DFT results

According to PBEsol, NaNbO3 (R3c) has an average volume per atom of 12.0 Å³/atom. In experiments on it, the volume is 11.93 Å³/atom (84 K, diffraction). At the LDA level, NiCo2S4 (Fd-3m) shows an average volume per atom of 13.6 Å³/atom. According to LDA, H2YGaO4 (Pm) has an average volume per atom of 9.2 Å³/atom. At the PET-OMat-S (machine-learned potential) level, SnGe2Si9 (Cm) shows an average volume per atom of 22.0 Å³/atom. According to SevenNet-l3i5 (machine-learned potential), YNbO4 (yttrium niobium oxide) (P2/c) has an average volume per atom of 12.7 Å³/atom. Experiment gives YNbO4 (C2/c) a volume of 12.22 Å³/atom (diffraction). According to PET-OMat-S (machine-learned potential), AgInS2 (silver indium sulfide) (C2/m) has an average volume per atom of 20.3 Å³/atom. Experimentally, AgInS2 (R-3m) has a volume of 19.76 Å³/atom (diffraction). At the PBE level, ordered Rb0.75Na0.25H (Pm-3m) shows an average volume per atom of 24.6 Å³/atom. At the PBE+D3(BJ) level, TaIrTe4 (Pmn21) shows an average volume per atom of 25.3 Å³/atom. At the Stillinger-Weber (force field) level, Cd3SeS2 (Imm2) shows an average volume per atom of 25.8 Å³/atom. At the PET-OMat-S (machine-learned potential) level, C54-TiSi2 shows an average volume per atom of 14.1 Å³/atom. Experiment gives it a volume of 14.14 Å³/atom (diffraction). At the PET-MAD-S 1.6 (machine-learned potential) level, ordered HgS0.5Se0.5 (Pmc21) shows an average volume per atom of 27.9 Å³/atom. At the PET-MAD-S 1.6 (machine-learned potential) level, the Ti-W compound TiW (Cmmm) shows an average volume per atom of 16.1 Å³/atom. According to PET-OMat-S (machine-learned potential), Mo3CrN4 (molybdenum chromium nitride) (P-6m2) has an average volume per atom of 9.6 Å³/atom. According to PBEsol, PdCdO3 (palladium cadmium oxide) (Cc) has an average volume per atom of 13.1 Å³/atom. According to PBE, Ge2ScSb3Se4Te4 (C222) has an average volume per atom of 29.4 Å³/atom. At the WC level, ferroelectric LiNbO3 (R3c) shows an average volume per atom of 10.6 Å³/atom. Experiment gives it a volume of 10.62 Å³/atom (293 K, diffraction). At the PBE level, C14 TaCo2 (P63/mmc) shows an average volume per atom of 12.7 Å³/atom. When TaCo2 (Fd-3m) is measured, the volume is 12.59 Å³/atom (diffraction). At the MACE-MPA-0+D3(BJ) (machine-learned potential) level, YInGa4Al2N8 (Cm) shows an average volume per atom of 12.3 Å³/atom. At the PET-OMAD-S (machine-learned potential) level, Nb3W3C5 (Cm) shows an average volume per atom of 11.2 Å³/atom. According to PBE+D3(BJ), Sb2SeTe2 (R3m) has an average volume per atom of 29.5 Å³/atom. Experimentally, Sb2SeTe2 (R-3m) has a volume of 30.32 Å³/atom (302 K, diffraction). According to PBEsol, Ge2SnSiO8 (Pmmm) has an average volume per atom of 9.7 Å³/atom. According to PET-OMat-S (machine-learned potential), SnSiGe2 (P3m1) has an average volume per atom of 25.8 Å³/atom. At the WC level, BaSe2 (barium selenide) (C2/c) shows an average volume per atom of 32.2 Å³/atom. In the lab, it shows a volume of 33.10 Å³/atom (diffraction). According to PBEsol, InAlGaAs3 (indium aluminum gallium arsenide) (C2221) has an average volume per atom of 24.5 Å³/atom.